Benchmark for Mn2FeSbO6 (R-3)

Density: calculated: r2SCAN+U 5.71 g/cm³ | lab: 5.63 g/cm³ (ilmenite type)
Net moment: calculated: r2SCAN+U 0 μB/atom | lab: 0.435 μB (saturation moment per atom, ilmenite-type, Fe/Sb disordered, ceramic, 10 K, SQUID magnetometry)